First-principles data

When monoclinic indium gallium aluminum arsenide In₂GaAlAs₄ (Cm, #8) is calculated with DFT-PBEsol, the volume is 25 Å³ per atom.
When triclinic Ni₂GaSiGe₂ (P1, #1) is calculated with DFT-PBEsol, the volume is 14 Å³ per atom.
When TaRuGe (Pnma) is calculated with DFT-PBEsol, the volume is 15 Å³ per atom.
When tetragonal Ta-Nb-Mo compound TaNbMo₈ (P4/n, #85) (2 + 2 superlattice) is calculated with DFT-r2SCAN, the volume is 16 Å³ per atom.
We ran DFT-HSE06 on CaWO4 (I41/a) and found that its volume is 13 Å³ per atom. As measured, it has a volume of 13.03 Å³/atom (diffraction).
When rhombohedral Pt-Co-Ni-Al compound Pt₂CoNi₂Al₃ (R3m, #160) is calculated with MACE-MPA-0 (machine-learned potential), the volume is 13 Å³ per atom.
We ran DFT-r2SCAN on orthorhombic Sc-Cu-Ag-Sn compound ScCu₂Ag₂Sn (Imm2, #44) (1 + 1 superlattice) and found that its volume is 17 Å³ per atom.
When MoW (P4/nmm) (4 + 4 superlattice) is calculated with PET-OMAD-S (machine-learned potential), the volume is 16 Å³ per atom.
When trigonal Ti-Nb-Co-Cu compound TiNbCo₂Cu₂ (P3̄m1, #164) is calculated with BEEF-vdW, the volume is 13 Å³ per atom.
When hexagonal Ti-Cr compound Ti₅Cr (P6̄2m, #189) is calculated with SevenNet-0 (machine-learned potential) (remark: doubtful: it relaxed to a cell whose proportions differ from the given one's by over 8%), the volume is 16 Å³ per atom.
We ran r²SCAN+D3(BJ) on Ti2GaO (P63/mmc) and found that its volume is 12 Å³ per atom.
When trigonal TaNbCrMoC₂ (P3m1, #156) (1 + 1 superlattice) is calculated with PET-OMat-S (machine-learned potential), the volume is 13 Å³ per atom.
When trigonal LiYbAg₂SbP (P3̄m1, #164) (2 + 2 superlattice) is calculated with DFT-PBEsol, the volume is 19 Å³ per atom.
We ran DFT-PBEsol on α-TiCr₂ and found that its volume is 13 Å³ per atom. As measured, TiCr2 (P63/mmc) has a volume of 14.05 Å³/atom (diffraction).
We ran PET-OMAD-S (machine-learned potential) on orthorhombic Cu₂CdGeSe₂S₂ (Fmm2, #42) (1 + 1 superlattice) and found that its volume is 21 Å³ per atom.
When tetragonal Ba₂Pt₂InSnGe₄ (P4mm, #99) (1 + 1 superlattice) is calculated with DFT-PBEsol, the volume is 23 Å³ per atom.
We ran rev-vdW-DF2 on monoclinic MnPtSe₂S₂ (P2/m, #10) (4 + 4 superlattice) and found that its volume is 19 Å³ per atom.
When Heusler TaNi₂Al is calculated with DFT-PBEsol, the volume is 13 Å³ per atom.
We ran r²SCAN+D3(BJ) on 1T-NbS2 (P-3m1) and found that its volume is 19 Å³ per atom.
When tetragonal hafnium titanium germanide HfTiGe (P4/nbm, #125) (2 + 2 superlattice) is calculated with DFT-PBEsol, the volume is 17 Å³ per atom.
When MgZrCo4 (F-43m) is calculated with DFT-r2SCAN (remark: doubtful), the volume is 13 Å³ per atom.
When body-centered cubic Ag is calculated with EAM (force field), the volume is 18 Å³ per atom. Measurements on Ag (Fm-3m) find a volume of 17.05 Å³/atom (293 K, diffraction).
We ran PET-OMat-S (machine-learned potential) on cubic W-Co-Cu compound WCo₄Cu (F4̄3m, #216) and found that its volume is 12 Å³ per atom.
When tetragonal Pb₂SeS (P4/nmm, #129) (2 + 2 superlattice) is calculated with DFT-HSE06, the volume is 28 Å³ per atom.
We ran DFT-r2SCAN on monoclinic Hf-Ti-Ag compound HfTiAg₂ (P2₁/m, #11) (4 + 4 superlattice) and found that its volume is 18 Å³ per atom.
When FeB-type ZrGe is calculated with DFT-HSE06, the volume is 19 Å³ per atom.
We ran DFT-PBEsol on Nb2NiPtGe2 (Pmc21) (1 + 1 superlattice) and found that its volume is 15 Å³ per atom.
When Ta2Mo2CoIrRh2 (Pmmm) (1 + 1 superlattice) is calculated with DFT-HSE06, the volume is 15 Å³ per atom.
When Ni5CuSb2 (R-3m) is calculated with DFT-r2SCAN, the volume is 13 Å³ per atom.
We ran PET-OMat-S (machine-learned potential) on Mg2Cd2Hg2S4TeSe (Cm) (1 + 1 superlattice) and found that its volume is 28 Å³ per atom.
When tetragonal Fe-Pt-Co-Ni compound Fe₄Pt₆CoNi (P4/mmm, #123) (1 + 1 superlattice) is calculated with DFT-r2SCAN, the volume is 14 Å³ per atom.
We ran DFT-HSE06 on cubic lithium lutetium palladium silicide LiLuPdSi (F4̄3m, #216) and found that its volume is 16 Å³ per atom.